formula & space group & system & expt. & functional & remark & result \\
\hline
elemental selenium & Pmc2$_1$, #26 & at 4 GPa & - & DFT (PBE) & doubtful: it includes the strain energy of another functional's geometry & enthalpy relative to the P3221 structure 82.90 meV/atom \\
delta-MoN & P63mc & -2.4% biaxial strain in the (0001) plane & unstrained MoN (P63mc): volume = 10.01 Å³/atom (diffraction) & SevenNet-l3i5 (machine-learned potential) & - & volume 10 Å³/atom \\
Al$_2$Ti$_5$C$_3$ MAX phase & - & +1% strain applied along the [1$\bar{1}$00] axis & unstrained Al2Ti5C3 (R-3m): a = 3.064, c = 48.23 Å (powder, X-ray diffraction) & DFT (PBEsol) & - & lattice constant a 3.068 Å; lattice constant c 48.09 Å; density 4.209 g/cm³; mean distance to the nearest neighbour 2.244 Å; shortest distance from C to its first shell of neighbours 2.059 Å; longest distance from C to its first shell of neighbours 2.189 Å \\
fluorite titanium(IV) oxide & - & - & TiO2 (phase not stated): band gap = 3.0 eV (bulk) & hybrid DFT (HSE06) & - & computed band gap 2.6 eV \\
Cd$_2$PI & P3m1, #156 & under biaxial strain of -2.4% in the (0001) plane & - & rev-vdW-DF2 & - & strain normal to the (0001) plane 1.318 % \\
Hf₄BNS₂ & P3̄m1 & - & - & PET-OMat-S (machine-learned potential) & - & formation energy -1.4 eV/atom \\
FeNiTi$_2$O$_6$ (iron nickel titanium oxide) & R3, #146 & under biaxial strain of -1% in the (0001) plane & - & DFT (PBE) & - & net magnetic moment 0.6 μB/atom \\
Sr$_2$TiSnO$_6$ (strontium titanium tin oxide) & Fm$\bar{3}$m, #225 & - & - & MACE-MPA-0 (machine-learned potential) & - & shear modulus (Hill average) 92.33 GPa; Young's modulus (Hill average) 230.7 GPa; elastic constant C11 285.9 GPa; elastic constant C12 87.18 GPa; elastic constant C44 87.91 GPa; Poisson's ratio (Hill average) 0.249 \\